- Fe3Mn3Ge2 (Pmmn), (2,2) superlattice: DFT (PBEsol) (remark: doubtful) volume 11 Å³/atom
- HfAuGeSi (P4/nmm): r2SCAN meta-GGA volume 17 Å³/atom
- NiGe2 (Fm-3m): HISS volume 15 Å³/atom
- NiAs-type MgTe (P6_3/mmc): DFT-LDA volume 25 Å³/atom; vs observed: MgTe (P63mc): volume 32.42 Å³/atom (diffraction)
- MnCdSe2 (P-3m1), 3 + 3 superlattice: MACE-MPA-0 (machine-learned potential) (remark: not the ground state) volume 22 Å³/atom
- Al5Mo (P6_322): rSCAN volume 15 Å³/atom; vs observed: volume 15.43 Å³/atom (diffraction)
- CoIrMo2 (I4/mmm): DFT (PBEsol) volume 14 Å³/atom
- HgAuCsTe2 (Cmme): DFT (PBEsol) volume 36 Å³/atom
- MgAsP (C222), (2,2) superlattice: HSE06 hybrid DFT volume 23 Å³/atom
- PtCs2H2 (I4/mmm): DFT (PBEsol) volume 25 Å³/atom
- LaYMnRh2 (Pmmn), 2 + 2 superlattice: r2SCAN meta-GGA volume 21 Å³/atom
- tetragonal PbTiO3 (P4mm): BLYP volume 15 Å³/atom; vs observed: volume 12.67 Å³/atom (158 K, diffraction)